{"formula": "Ir2SrO6", "sg": "P-31m, no. 162", "xc": "r²SCAN", "remark": "without LO-TO splitting", "ω_max(Γ) [cm-1]": 671}
{"formula": "B3AsP2", "sg": "Cmc21", "xc": "HSE", "computed band gap [eV]": 1.81}
{"formula": "In7AsP6", "sg": "Cmc21", "xc": "r²SCAN+rVV10", "atomic volume [Å^3/atom]": 25.8}
{"formula": "In11AuSi12Se36", "sg": "P1, no. 1", "xc": "HSE06+D3", "magnetization M [μ_B/atom]": 0.00}
{"formula": "Al12Cd4BaTeSe8S12", "sg": "Fmm2, no. 42", "xc": "r²SCAN", "ρ_calc [g/cm³]": 3.57, "signed distance to the hull of all other phases (positive above) [meV/atom]": 37, "E_coh per atom [eV per atom]": 3.93}
{"formula": "AlWO4", "sg": "C2/m", "xc": "r²SCAN", "E_ST (electron) [eV]": 0.42, "self-trapped electron level depth [eV]": 1.08}
{"formula": "Ti9GeAs8 (10-10)", "sg": "P-6m2, no. 187", "xc": "r²SCAN+rVV10", "surface energy per unit area [J m⁻²]": 1.52}
{"formula": "ZnCa2Si2O7", "sg": "P-42_1m, no. 113", "observed": "volume = 12.80 Å³/atom (diffraction)", "xc": "r²SCAN", "atomic volume [Å^3/atom]": 12.7}
{"formula": "HfLi2Rb2Te4", "sg": "C222, no. 21", "xc": "r²SCAN+rVV10", "atomic volume [Å^3/atom]": 35.0}
{"formula": "Pb2BiTe4", "sg": "R-3m", "case": "(0001) surface", "xc": "r²SCAN+rVV10", "surface energy per unit area [J m⁻²]": 0.22}
{"formula": "BiGa4AgRh2Ni3 (010)", "sg": "Cmcm, no. 63", "case": "no spin", "xc": "r²SCAN", "surface energy per unit area [J m⁻²]": 0.20}
{"formula": "Ti2CSb", "sg": "R-3m, no. 166", "xc": "r²SCAN", "magnetization M [μ_B/atom]": 0.00}